First-principles data

The (2-11) surface of ZrGe8Si3Se24 in P1 was studied in r2SCAN+rVV10, where its E_surf equals 0.5 J/m^2. Within r2SCAN, the (001) surface of Ta2W4PdAu in Pmma is found to have an adsorption energy of intact H₂O (r²SCAN) of -0.41 eV. Within r2SCAN, Ta₅Ge₆ in P1̄ (no spin) is found to have a D_calc of 11.72 g/cm³, an atomisation energy per atom of 5.83 eV atom⁻¹ and a density of states at the Fermi energy of 0.397 per eV per atom. La₂YAlBr₃ in P4/mmm was studied in vdW-DF2, where its cell volume per atom equals 34 Å³/atom. Within r2SCAN+rVV10, Rb₂TlAs₂Cl₉ in P3̄m1 is found to have a G-modulus of 11 GPa and a Young's modulus (Y) of 28 GPa. Within r2SCAN, of the electrons alone, at long wavelengths, Y2ZnGa2O7 in Pnnm is found to have a n_max − n_min of 0.006 and an index of refraction (n) of 1.971. Within derived from HSE06, and from the study of doping limits (r2SCAN+rVV10, against HSE06's band edges), Na₂GeSe₃ in P2₁/c is found to have a Fermi energy range ΔE_F between the two doping limits of 1.52 eV. SrLa2Y9Zn2S10 in P4/nmm was studied in r2SCAN, where its G-modulus equals 48 GPa and its Young's modulus (Y) equals 121 GPa. KGd(CO3)2 in Pmc21 was studied in an estimate of Ce³⁺'s light (PBEsol ΔSCF and a learned potential's force constants), where its estimated Stokes shift of the Ce³⁺ emission equals 0.26 eV and its estimated bandwidth of each component of the Ce³⁺ emission doublet at 300 K equals 218 meV. CsVTeO₆ in Ima2 was studied in r2SCAN, where its formation energy from the elements equals -1.9 eV atom⁻¹. TiFeOs₂Al₂ in P3̄m1 was studied in r2SCAN, where its calculated bandgap energy equals 0.0 eV. Within HSE06, tin tungstate (SnWO₄) in I4₁/amd is found to have a calculated direct band gap of 3.47 eV and a calculated electronic band gap E_g with SOC included of 3.41 eV. Experimentally, SnWO4 (β, P213) has a band gap of 2.7 eV (approximate). Experimentally, SnWO4 (β, cubic, P213) has a band gap of 2.6 eV. Li₂GaAlO₄ in P2/m was studied in G0W0 with spin-orbit coupling, where its calculated bandgap energy equals 8.1 eV. BiTeOF7 in Cc was studied in HSE06, where its calculated bandgap energy equals 5.3 eV. Na₃CuTa₃NbO₁₂(101̄1) in R3 was studied in r2SCAN, where its E_surf equals 1.0 J/m^2. AgBiO₂ in R3̄m was studied in HSE06 with spin-orbit coupling, where its calculated bandgap energy equals 1.4 eV. La₃₁SnO₃₂Se₈S₁₆ in Pmm2 was studied in r2SCAN, where its cell volume per atom equals 20 Å³/atom. Within r2SCAN, the (101) surface of PtHg in P4/mmm (slab: large) is found to have an adsorption energy E_ads of H at the r2SCAN level of -0.45 eV, an adsorption energy E_ads of S at the r2SCAN level of -1.18 eV and a r²SCAN adsorption energy difference ΔE_H* − ΔE_S* of 0.73 eV. Within r2SCAN, LaMg₁₀Ag₂ in Fmmm is found to have a calculated bandgap energy of 0.0 eV. NaCdAs₇O₁₈(101̄1) in R3m was studied in r2SCAN+rVV10, where its E_surf equals 1.0 J/m^2. Within HSE06, K2SnMo2O8 in R3m is found to have a formation energy from the elements of -1.9 eV atom⁻¹. CaY4AgSiBi in Fmmm was studied in PBEsol, where its cell volume per atom equals 26 Å³/atom. Within r2SCAN, AgCuHgSiSe₄ in I4̄ is found to have a cell volume per atom of 24 Å³/atom. Ti2Mo2N5 in C2/m (no spin) was studied in r2SCAN, where its formation energy from the elements equals -1.1 eV atom⁻¹. Within r2SCAN, Ba₂La₃Al₂O₉ in I4/mmm is found to have a compression modulus of 122 GPa. KAgZrTe₂S in P2₁/m was studied in r2SCAN+rVV10, where its calculated direct band gap equals 0.30 eV. Within r2SCAN, MoPt₃ in C2/m is found to have a formation energy from the elements of -0.3 eV atom⁻¹. Within r2SCAN, LaTa₅O₁₄ in Pmma is found to have a formation energy from the elements of -3.2 eV atom⁻¹. Within HSE06, K3Zn4InF12 in Im-3m is found to have a calculated electronic band gap E_g with SOC included of 5.05 eV. Within r2SCAN, CsLuO₂ in R3̄m is found to have a magnetization M of 0.0 μB per atom. Y₂ZnMn₄Te₄O₂₄ in P1̄ was studied in r2SCAN+U, where its compression modulus equals 119 GPa. Within r2SCAN, SrZr₂N₃ in P6₃/mmc is found to have a formation energy from the elements of -1.6 eV atom⁻¹.